In the lab, GaAs (F-43m) shows a volume of 22.59 Å³/atom (diffraction). At the PBE+D3(BJ) level, gallium arsenide (GaAs) shows a volume of 23.2 Å³/atom.

At the DFT (PBEsol) level, SrSc2NbO6 (R32) (at 6 GPa) shows a change in volume of -4.399 %.

At the MACE-MPA-0 (machine-learned potential) level, tetragonal Ga2BiLuO6 (P4/mmm) shows a formation energy of -1.99 eV/atom.

At the vdW-DF-C09 level, tetragonal chromium monoboride shows a density of states within about 0.2 eV of the Fermi level of 0.527 states/eV per atom.

According to PET-OMAD-S (machine-learned potential), monoclinic Zr3Hf5N8 (Cm) has a volume of 11.5 Å³/atom.

At the r2SCAN meta-GGA level, rhombohedral InY3N4 (R-3m) (uniaxially strained by -2.4% along [0001], zero transverse strain) shows an energy relative to the unstrained cell of 8.947 meV/atom and a uniaxial stress, positive in tension of -8.119 GPa.

According to PBEsol+SOC, an isolated sheet of MoWS4 (under an in-plane biaxial strain of +0.75%) has an ionization energy of 5.72 eV.

According to rigid-ion Morse (force field), orthorhombic Zr2SiGeO8 (Pmmm) has a volume of 11.0 Å³/atom.

At the revPBE level, rhombohedral FeAgC2O6 (R-3) (uniaxially strained by -1% along [0001]) (remark: not the ground state) shows a net magnetic moment of 0.50 μB/atom.

At the PW91 level, vacancy-ordered double perovskite Cs2SnBr6 (Fm-3m) shows a calculated smallest direct gap of 1.319 eV.

According to DFT (PBEsol), monoclinic FeMoTi2 (P2/m) has a volume of 13.9 Å³/atom.

According to vdW-DF-cx, WO3 (Cmcm) (+2.4% biaxial strain in the (010) plane, other dimensions held) (remark: doubtful) has a hole mass (harmonic mean over directions) of 1.681 m_e.

At the HSE06 hybrid DFT level, orthorhombic CrInO3 (Pnma) (remark: not the ground state) shows a calculated band gap of 2.75 eV.

At the HSE06@PBE level, orthorhombic Al2GaAsSb2 (Imm2) (at 4.5 GPa) shows a calculated band gap of 1.23 eV.

In experiments on unstrained LaP (Fm-3m), the volume is 27.34 Å³/atom (diffraction). According to DFT (PBE), rock-salt lanthanum phosphide (Fm-3m) (-3% biaxial strain parallel to (001)) has a volume of 26.3 Å³/atom.

According to PBE+D3(BJ), hexagonal AgBaAs (P63/mmc) has a shear modulus (Hill average) of 32.92 GPa, a Young's modulus (Hill average) of 80.78 GPa, an elastic constant C11 of 110.7 GPa, an elastic constant C12 of 33.93 GPa, an elastic constant C13 of 25.55 GPa and an elastic constant C33 of 67.19 GPa.